Calculated properties

formula & space group & method & remark & result & experiment \\
\hline
inverse spinel MgGa$_2$O$_4$ & Imma & r²SCAN & - & electronic part of the relative permittivity (ε$_{el}$) 3.58; ionic dielectric constant 6.31; index of refraction (n) 1.89; linear birefringence 0.004; optical reflectivity at photon energies below E$_g$ 0.095; α$_e$ 7.80 Å³ per formula unit & MgGa2O4 (spinel, Fd-3m): refractive index 2 (single crystal, at 300 nm, ellipsometry) \\
CoCl$_2$·H$_2$O & Pna2$_1$ & r2SCAN+U+rVV10 and HSE06 & - & electronic part of the relative permittivity (ε$_{el}$) 3.01; ionic dielectric constant 5.69; index of refraction (n) 1.74; linear birefringence 0.076; optical reflectivity at photon energies below E$_g$ 0.072; α$_e$ 8.20 Å³ per formula unit & - \\
Ba(O$_2$)$_2$ & P2$_1$/c & HSE06 & - & electronic part of the relative permittivity (ε$_{el}$) 2.61; index of refraction (n) 1.62; linear birefringence 0.173; optical reflectivity at photon energies below E$_g$ 0.055; α$_e$ 7.08 Å³ per formula unit & - \\
Ba$_3$ZnTiWO$_9$ & P6$_3$mc & HSE06 & - & electronic part of the relative permittivity (ε$_{el}$) 4.13; index of refraction (n) 2.03; linear birefringence 0.015; optical reflectivity at photon energies below E$_g$ 0.116; α$_e$ 25.3 Å³ per formula unit & - \\
B$_2$O$_3$-II & - & r²SCAN & - & electronic part of the relative permittivity (ε$_{el}$) 2.89; ionic dielectric constant 3.31; index of refraction (n) 1.70; linear birefringence 0.030; optical reflectivity at photon energies below E$_g$ 0.067; α$_e$ 3.44 Å³ per formula unit & B2O3 (amorphous): refractive index 1.465 (at 546.1 nm, 293 K); B2O3 (hexagonal, P3121): size of the birefringence 0.033 \\
BaBi2F12 & P1 & r2SCAN and r2SCAN+rVV10 & - & electronic part of the relative permittivity (ε$_{el}$) 2.42; ionic dielectric constant 4.74; index of refraction (n) 1.56; linear birefringence 0.028; optical reflectivity at photon energies below E$_g$ 0.047; α$_e$ 17.7 Å³ per formula unit & - \\
HgCd$_2$Te$_3$ & Cmc2$_1$ & r2SCAN and r2SCAN+rVV10 & - & electronic part of the relative permittivity (ε$_{el}$) 8.72; ionic dielectric constant 4.16; index of refraction (n) 2.95; linear birefringence 0.021; optical reflectivity at photon energies below E$_g$ 0.244; α$_e$ 35.8 Å³ per formula unit & - \\
Na3As-type Na$_3$Sb & - & r2SCAN and r2SCAN+rVV10 & - & electronic part of the relative permittivity (ε$_{el}$) 7.10; ionic dielectric constant 5.23; index of refraction (n) 2.66; linear birefringence 0.027; optical reflectivity at photon energies below E$_g$ 0.206; α$_e$ 18.4 Å³ per formula unit & - \\
MgTiSiO5 & Cc & HSE06 & - & electronic part of the relative permittivity (ε$_{el}$) 3.62; index of refraction (n) 1.90; linear birefringence 0.146; optical reflectivity at photon energies below E$_g$ 0.097; α$_e$ 9.89 Å³ per formula unit & - \\
BaV$_3$O$_8$ & P2$_1$/m & PBEsol+U & - & electronic part of the relative permittivity (ε$_{el}$) 5.17; ionic dielectric constant 12.2; index of refraction (n) 2.27; linear birefringence 0.205; optical reflectivity at photon energies below E$_g$ 0.151; α$_e$ 22.1 Å³ per formula unit & - \\
Sr2IrNbO6 & C2/m & r²SCAN & - & electronic part of the relative permittivity (ε$_{el}$) 6.61; ionic dielectric constant 15.5; index of refraction (n) 2.57; linear birefringence 0.016; optical reflectivity at photon energies below E$_g$ 0.194; α$_e$ 19.6 Å³ per formula unit & - \\
cubic K2SiF6 & Fm-3m & HSE06 & - & electronic part of the relative permittivity (ε$_{el}$) 1.83; index of refraction (n) 1.35; linear birefringence 0.000; optical reflectivity at photon energies below E$_g$ 0.023; α$_e$ 6.75 Å³ per formula unit & refractive index 1.3391 (I1_1 type, at 589 nm) \\
BaLaBS$_4$ & P2$_1$/m & r²SCAN & - & electronic part of the relative permittivity (ε$_{el}$) 5.49; ionic dielectric constant 15.9; index of refraction (n) 2.34; linear birefringence 0.106; optical reflectivity at photon energies below E$_g$ 0.162; α$_e$ 23.3 Å³ per formula unit & - \\
Zn3As2O6 & Pbam & r²SCAN & - & electronic part of the relative permittivity (ε$_{el}$) 3.23; ionic dielectric constant 3.47; index of refraction (n) 1.80; linear birefringence 0.066; optical reflectivity at photon energies below E$_g$ 0.081; α$_e$ 17.6 Å³ per formula unit & refractive index 1.82 (reinerite, at 589 nm, greatest principal value) \\
BeCdGe$_2$As$_4$ & I$\bar{4}$ & r²SCAN & - & electronic part of the relative permittivity (ε$_{el}$) 13.0; ionic dielectric constant 1.70; index of refraction (n) 3.61; linear birefringence 0.071; optical reflectivity at photon energies below E$_g$ 0.321; α$_e$ 34.3 Å³ per formula unit & - \\
Ba$_2$Sc$_2$O$_5$ & P4/mmm & r²SCAN & - & electronic part of the relative permittivity (ε$_{el}$) 4.14; ionic dielectric constant 22.1; index of refraction (n) 2.04; linear birefringence 0.022; optical reflectivity at photon energies below E$_g$ 0.116; α$_e$ 17.2 Å³ per formula unit & - \\
BiVSbO6 & C2/c & HSE06 & - & electronic part of the relative permittivity (ε$_{el}$) 5.28; index of refraction (n) 2.30; linear birefringence 0.125; optical reflectivity at photon energies below E$_g$ 0.155; α$_e$ 16.3 Å³ per formula unit & - \\
CaMn(PO$_4$)$_2$ & C2/m & HSE06 & - & electronic part of the relative permittivity (ε$_{el}$) 3.61; index of refraction (n) 1.90; linear birefringence 0.130; optical reflectivity at photon energies below E$_g$ 0.096; α$_e$ 15.4 Å³ per formula unit & - \\
ZnBeGe$_2$N$_4$ & I$\bar{4}$ & HSE06 & - & electronic part of the relative permittivity (ε$_{el}$) 5.04; index of refraction (n) 2.25; linear birefringence 0.028; optical reflectivity at photon energies below E$_g$ 0.147; α$_e$ 11.2 Å³ per formula unit & - \\
chenite Pb$_4$Cu(SO$_4$)$_2$(OH)$_6$ & - & HSE06 & - & electronic part of the relative permittivity (ε$_{el}$) 3.35; index of refraction (n) 1.83; linear birefringence 0.056; optical reflectivity at photon energies below E$_g$ 0.086; α$_e$ 34.7 Å³ per formula unit & refractive index 1.927 (chenite, single crystal, at 589 nm, greatest principal value) \\
Sr$_3$PbNiO$_6$ & R$\bar{3}$c & HSE06 & - & electronic part of the relative permittivity (ε$_{el}$) 4.22; index of refraction (n) 2.05; linear birefringence 0.201; optical reflectivity at photon energies below E$_g$ 0.119; α$_e$ 19.1 Å³ per formula unit & - \\
AgMgInF$_6$ & P4$_2$nm & r²SCAN & - & electronic part of the relative permittivity (ε$_{el}$) 2.34; ionic dielectric constant 3.73; index of refraction (n) 1.53; linear birefringence 0.031; optical reflectivity at photon energies below E$_g$ 0.044; α$_e$ 9.20 Å³ per formula unit & - \\
CaAg$_2$S$_2$ & P$\bar{3}$m1 & HSE06 & - & electronic part of the relative permittivity (ε$_{el}$) 5.97; index of refraction (n) 2.44; linear birefringence 0.074; optical reflectivity at photon energies below E$_g$ 0.176; α$_e$ 15.4 Å³ per formula unit & - \\
LiNbO3-type LiTaO$_3$ & - & r²SCAN & - & electronic part of the relative permittivity (ε$_{el}$) 4.63; ionic dielectric constant 32.8; index of refraction (n) 2.15; linear birefringence 0.009; optical reflectivity at photon energies below E$_g$ 0.133; α$_e$ 6.87 Å³ per formula unit & electronic permittivity 4.73 (single crystal, at 500 nm, in the basal plane, square of index near 500 nm, not long-wavelength limit), refractive index 2.18 (single crystal, at 633 nm, listed as n0), size of the birefringence 0.006 (single crystal, at 589 nm) \\
SrMo$_2$(PO$_4$)$_3$ & P$\bar{1}$ & r2SCAN+U and HSE06 & - & electronic part of the relative permittivity (ε$_{el}$) 3.15; ionic dielectric constant 6.36; index of refraction (n) 1.77; linear birefringence 0.080; optical reflectivity at photon energies below E$_g$ 0.078; α$_e$ 24.6 Å³ per formula unit & - \\
SmOCl & P4/nmm & r²SCAN & - & electronic part of the relative permittivity (ε$_{el}$) 4.06; ionic dielectric constant 10.0; index of refraction (n) 2.02; linear birefringence 0.063; optical reflectivity at photon energies below E$_g$ 0.113; α$_e$ 6.46 Å³ per formula unit & - \\
double perovskite La$_2$ZnMnO$_6$ & - & r2SCAN+U and HSE06 & - & electronic part of the relative permittivity (ε$_{el}$) 5.28; ionic dielectric constant 20.3; index of refraction (n) 2.30; linear birefringence 0.028; optical reflectivity at photon energies below E$_g$ 0.155; α$_e$ 16.7 Å³ per formula unit & - \\
CsGdZnTe3 & Cmcm & r2SCAN+rVV10 and PBEsol & - & electronic part of the relative permittivity (ε$_{el}$) 7.15; ionic dielectric constant 5.15; index of refraction (n) 2.67; linear birefringence 0.550; optical reflectivity at photon energies below E$_g$ 0.208; α$_e$ 34.7 Å³ per formula unit & - \\
HgCdO$_2$ & R$\bar{3}$m & r²SCAN & - & electronic part of the relative permittivity (ε$_{el}$) 5.08; ionic dielectric constant 3.37; index of refraction (n) 2.25; linear birefringence 0.352; optical reflectivity at photon energies below E$_g$ 0.148; α$_e$ 9.03 Å³ per formula unit & - \\
Cd4SeS3 & Pmn21 & r2SCAN and r2SCAN+rVV10 & - & electronic part of the relative permittivity (ε$_{el}$) 5.63; ionic dielectric constant 3.35; index of refraction (n) 2.37; linear birefringence 0.019; optical reflectivity at photon energies below E$_g$ 0.166; α$_e$ 29.9 Å³ per formula unit & CdSe0.25S0.75 (alloy, P63mc): refractive index 2.32 (film, transmission) \\
LaLuO$_3$ & R$\bar{3}$c & HSE06 & - & electronic part of the relative permittivity (ε$_{el}$) 4.10; index of refraction (n) 2.03; linear birefringence 0.108; optical reflectivity at photon energies below E$_g$ 0.115; α$_e$ 8.94 Å³ per formula unit & - \\
Ba2YNbO6 & Fm-3m & r²SCAN & has imaginary modes & electronic part of the relative permittivity (ε$_{el}$) 4.43; index of refraction (n) 2.10; linear birefringence 0.000; optical reflectivity at photon energies below E$_g$ 0.127; α$_e$ 19.3 Å³ per formula unit; maximum polar-mode LO frequency ω$_{LO}$ 705 cm^-1 & - \\